First-principles data

MnNi5In4 in P4/mmm
functional: PET-OMat-S (machine-learned potential)
atomic volume: 14.9 Å³ per atom

In2NBi in P3m1, no. 156
functional: DFT (PBEsol)
remark: doubtful: it relaxed to a cell whose proportions differ from the given one's by over 8%
atomic volume: 22.8 Å³ per atom

VCo4Al3 in P4/mmm
functional: HISS
remark: doubtful: the cell isn't fully relaxed
atomic volume: 11.9 Å³ per atom

nitrogen dioxide in P-1, no. 2
functional: r2SCAN+D3(BJ)
atomic volume: 12.9 Å³ per atom
experimental value: NO2 (P21/c): volume = 13.54 Å³/atom (228 K, diffraction)

Sc2CoSnGe in C2/m, no. 12
functional: SevenNet-l3i5 (machine-learned potential)
atomic volume: 18.8 Å³ per atom

TaCo4Si5 in P4/mmm, no. 123
functional: r2SCAN meta-GGA
atomic volume: 11.3 Å³ per atom

SrCa2MoN4 in Pmn21, no. 31, at 8 gigapascals
functional: PET-MAD-S 1.6 (machine-learned potential)
atomic volume: 14.2 Å³ per atom

In3S4 in Fd-3m, no. 227, (001) in-plane biaxial strain of -2%
functional: DFT (PBEsol)
atomic volume: 23.5 Å³ per atom
experimental value: unstrained In3S4 (Fd-3m): volume = 22.02 Å³/atom (diffraction)

Ge2BiO3 in C2/m, no. 12
functional: rev-vdW-DF2
atomic volume: 17.3 Å³ per atom

MnAg6Pt2 in Immm, no. 71, ↑↓↑↓ spin stacking of (001) planes
functional: DFT (PBEsol)
atomic volume: 15.9 Å³ per atom

VTiTaB3 in Imm2, no. 44
functional: r2SCAN meta-GGA
atomic volume: 11.2 Å³ per atom

TaWMo2C4 in P3m1, no. 156, (0001) in-plane biaxial strain of +1%
functional: r2SCAN meta-GGA
atomic volume: 10.8 Å³ per atom